Computed values

Formula  Symmetry  Case  Theory  Calculated minimum direct band gap [eV]  measured
cubic sodium iodide (NaI)  Fm-3m  biaxial ε_∥ = +0.8%, (110) plane  PW91  3.548  unstrained NaI (Fm-3m): optical gap = 5.6 eV (lowest absorption peak)